Simulation summary

* hexagonal VSi2: PET-OMat-S (machine-learned potential) volume per atom 12.8 Å^3/atom; vs measured: volume = 12.82 Å³/atom (diffraction)
* TaMoGe2Si2 [Amm2]: hybrid DFT (HSE06) mean density of states in a window of roughly ±0.2 eV centred on EF 0.227 states/eV per atom
* triclinic Ag2HgZrS2TeSe [P1, triclinic]: DFT-PBEsol (remark: doubtful) directional harmonic mean hole mass ⟨1/mh*⟩⁻¹ 0.636 m₀
* tetragonal PdRu7Si4 [I-42m, tetragonal]: DFT (r2SCAN) B0 226 GPa